Computed values

Compound, Space group, System, Functional, Result, experimental value
MgAl2S4, Fd-3m, (311) surface, r²SCAN, surface energy 0.7 J/m2, -
rhombohedral LiMnF₃, R3̄, -, a symmetry test for polarity (on r2SCAN+U's structure), ideal switching field 0 MV/cm, -
monoclinic PbTi₂GeW₂O₁₂, Pc, -, G0W0@r2SCAN (with r2SCAN's spin-orbit coupling added), calculated least direct gap by G0W0 with spin-orbit coupling 3.09 eV; calculated excess of the least direct gap over the band gap by G0W0 with spin-orbit coupling 0.00 eV, -
hexagonal WNF, P6₃mc, -, r2SCAN+rVV10, density 9.93 g/cm³; energy above competing phases 553 meV/atom; cohesive energy 5.62 eV/atom; states at Fermi level 0.16 per eV per atom, -
monoclinic CsKLiBiO₃, P2₁/m, temperature: 300, r²SCAN, lattice thermal conductivity in its best direction at 300 K by the Boltzmann equation in r2SCAN 1.44 W/(m K); mean lattice thermal conductivity with one isotope of each element at 300 K by the Boltzmann equation in r2SCAN 1.11 W/(m K); share of the heat-carrying phonons' scattering that is by four-phonon collisions at 300 K by the Boltzmann equation in r2SCAN 21.0 %; free path beyond which half of the heat is carried at 300 K by the Boltzmann equation in r2SCAN 10.0 nm; lattice thermal conductivity along a at 300 K by the Boltzmann equation in r2SCAN 1.04 W/(m K); lattice thermal conductivity along b at 300 K by the Boltzmann equation in r2SCAN 1.44 W/(m K), -
rhombohedral MgGa₂HfN₄, R3̄m, -, r²SCAN, density 7.19 g/cm³; energy above competing phases 148 meV/atom; cohesive energy 5.13 eV/atom, -
Sr2ZrN2, R-3m, -, vdW-DF3-opt2, net moment 0.0 μB/atom, -
tetragonal Ba₂Hg₃S₂, P4/nmm, start: r²SCAN, G0W0@r2SCAN, inelastic mean free path of electrons at 5 eV by G0W0 2.3 nm, -
Na5Ca2LaN2, R-3m, -, GGA-PBEsol, phonon-limited resistivity at 300 K along the best direction 6.62 μΩ cm; ratio of the highest to the lowest resistivity by direction 55.06; phonon-limited resistivity at 77 K by Ziman's formula 1.58 μΩ cm; rise of the phonon-limited resistivity with temperature at 300 K 0.367 % per K; Drude lifetime of the electrons at 300 K 31.9 fs; plasma energy in PBEsol 3.95 eV, -
trigonal Sb₂TeSe₂, P3̄m1, -, HSE, calculated least direct gap 0.89 eV, -
trigonal NaTa₂CN₂, P3̄m1, -, r²SCAN, width of the hyperbolic range of photon energy 0.50 eV; chroma C* 22; lightness L* 73; redness a* -1; yellowness b* 22; least plasma energy over polarisations 1.20 eV, -
cubic LiZnGe, F4̄3m, (210) slab, GGA-PBEsol, surface energy 0.5 J/m2, -
orthorhombic CuAsSe, Pnma, -, HSE, volume 22 Å³/atom, CuAsSe (Pbcn): volume 21.29 Å³/atom (diffraction)
tetragonal Sc₃C₄, P4/mnc, -, r²SCAN, shear modulus 91 GPa; Young's modulus 226 GPa, -
AgGaGe2P4, I-4, "temperature: 300, grain: 50", r²SCAN, lattice thermal conductivity along c at 300 K by the Boltzmann equation in r2SCAN 16.97 W/(m K); share of the lattice thermal conductivity in r2SCAN at 300 K that is left in grains of 50 nm 27 %, -
BiMg35O36, I4/mmm, -, r²SCAN, energy of formation -2.8 eV/atom, -
monoclinic Gd₂W₄O₁₅, P2₁/c, -, "r2SCAN, with HSE06's ε∞", static permittivity 8, -
Li4MgZr15N20, I4/m, -, r²SCAN, volume 12 Å³/atom, -
cubic TiIrBi, F4̄3m, -, r²SCAN, density 12.12 g/cm³; cohesive energy 5.26 eV/atom, -
hexagonal Ra₃GeO, P6₃/mmc, -, r2SCAN+rVV10, net moment 0.0 μB/atom, -
trigonal LaDyZn₂Ga₂, P3m1, -, GGA-PBEsol, volume 21 Å³/atom, -
SOF2, Pmn21, -, r2SCAN+rVV10, density 2.32 g/cm³; energy above competing phases 8 meV/atom; cohesive energy 3.57 eV/atom, -
trigonal InAlTe₂IBr, P3m1, -, "an independent-particle absorption spectrum (r2SCAN+rVV10, shifted to HSE06's gap)", calculated height of the onset of absorption above the band gap 0.43 eV; birefringence at 589 nm 0.103; refractive index at 589 nm 2.59, -
CaLaGa4, P6/mmm, (10-13) surface, r2SCAN+rVV10, work function 3.6 eV, -